crystal  space group  case  observed  functional  calculated band gap [eV]
SnBiGaTe4  R3m  -  -  rev-vdW-DF2  0.00
WSe2 (tungsten(IV) selenide)  -  freestanding sheet  -  PBEsol+SOC  1.31
w-boron nitride  -  (11-20)-plane biaxial strain: -1%  unstrained BN (phase not stated): band gap 6.4 eV (300 K, indirect)  GW (G0W0 from LDA)  7.02
SrPbHf2O6  I-42m  on the lattice of SrPbTi2O6  -  DFT (PBEsol)  3.46
Ag1 Co1 Cu1 Nb1  Pmmm  -  -  rev-vdW-DF2  0.00
YTaO4 (yttrium orthotantalate)  P-4m2  -  YTaO4 (P2/c): optical gap 5.1 eV (at an unstated temperature, from absorption and luminescence, on a powder)  AM05  2.36
S4 Ta1 W1  P-6m2  -  -  revPBE  0.00
Hf1 O5 W1  Pm  (001)-plane biaxial strain: +1%  -  DFT (PBEsol)  0.37